{"compound": "PdCu", "space_group": "P4/mmm, #123", "system": "on the lattice of AuCu", "method": "AM05", "mean density of states in a window of roughly ±0.2 eV centred on EF [states/eV per atom]": 0.666, "Fermi-surface average of vF [10⁵ m/s]": 4.755}
{"compound": "tetragonal lead titanate", "system": "+2% biaxial strain in the (110) plane", "method": "GGA-PBEsol", "remark": "doubtful: two programs disagree under PBEsol", "c-axis lattice thermal conductivity at 300 K [W m-1 K-1]": 3.093, "observed": "unstrained PbTiO3 (P4mm): thermal conductivity = 5.03 W/(m K) (300 K)"}